Simulation summary

| Compound | Space group | Method | V/N [Å³/atom] | observed |
|---|---|---|---|---|
| monoclinic YLiO2 | P21/c | r²SCAN | 13 | volume = 12.87 Å³/atom (diffraction) |
| orthorhombic calcium oxide CaO3 | Aea2 | r²SCAN | 12 | - |
| tetragonal strontium aluminum chromium oxide Sr4Al6CrO16 | I-4m2 | r²SCAN | 16 | Sr4Al6CrO16 (Pna21): volume = 15.52 Å³/atom (diffraction) |
| double perovskite OsInCa2O6 | - | r²SCAN | 12 | - |
| triclinic Y2MoO12Se3 | P-1 | r²SCAN | 13 | volume = 13.04 Å³/atom (298 K, diffraction) |
| orthorhombic ZnO2H2 | P212121 | r²SCAN | 10 | volume = 10.66 Å³/atom (120 K, diffraction) |
| cerussite (PbCO3) | Pnma | r²SCAN | 13 | volume = 13.50 Å³/atom (diffraction) |
| orthorhombic GeTe2F12 | Pnnm | r²SCAN+rVV10 | 15 | - |